Computed values

Q: What does PBEsol give for TlY3Si (No. 221)?
A: The lattice parameter along the a axis is 5.301 angstrom, the mass density is 5.565 g/cm³, the mean nearest-neighbour (NN) spacing is 2.870 angstrom and the average bond length from Si to its 6 closest atoms is 2.651 angstrom.

Task: estimate the PBEsol result for a thin film exposing the (111) face of GaNi3 (~8 Å thick).
Answer: lattice parameter along the a axis 4.991 angstrom, mean nearest-neighbour (NN) spacing 2.453 angstrom and height difference Δz between the highest and lowest atoms 6.294 angstrom

Task: estimate the PBEsol result for MgBC (P-6m2).
Answer: lattice parameter along the a axis 2.846 angstrom, c-axis lattice parameter 3.703 angstrom, mass density 3.012 g/cm³, mean nearest-neighbour (NN) spacing 1.921 angstrom and smallest interatomic separation 1.643 angstrom

Q: What does PBEsol give for Te2Se (C2)?
A: The lattice parameter along the a axis is 7.195 angstrom, the b is 4.218 angstrom, the c-axis lattice parameter is 5.669 angstrom, the mass density is 6.451 g/cm³, the mean nearest-neighbour (NN) spacing is 2.706 angstrom and the interaxial angle β in the conventional cell is 90.56 deg.

Task: estimate the r²SCAN result for Mn incorporated on the Cu sublattice (next to 2 Ag, 6 Cu and 4 Pt) in Cu2AgPt (No. 25) (12.5% Mn doping).
Answer: lattice parameter along the a axis 2.771 angstrom, b 3.761 angstrom, c-axis lattice parameter 5.453 angstrom, average distance from the dopant site to its 12 nearest neighbors 2.709 angstrom and relative change in mean atomic volume 1.379 %

Task: estimate the PBE result for In incorporated on the Cd sublattice in wurtzite cadmium selenide (substitution level 1/18).
Answer: lattice parameter along the a axis 4.387 angstrom, c-axis lattice parameter 7.175 angstrom, average distance from the dopant site to its 4 nearest neighbors 2.712 angstrom and relative change in mean atomic volume 1.048 %

Q: What does PBEsol give for Cu substituting for Ni in millerite (NiS) (R3m) (6.67% Cu)?
A: The lattice parameter along the a axis is 9.428 angstrom, the c-axis lattice parameter is 3.111 angstrom, the average distance from the dopant site to its 7 nearest neighbors is 2.393 angstrom and the relative change in mean atomic volume is 0.898 %.

Task: estimate the PBE result for NbKSe2 (No. 194) (-2% biaxial strain in the (0001) plane).
Answer: lattice parameter along the a axis 3.553 angstrom and c-axis lattice parameter 16.51 angstrom
When unstrained NbKSe2 (P63/mmc) is measured, a = 3.48, c = 17.04 Å (diffraction).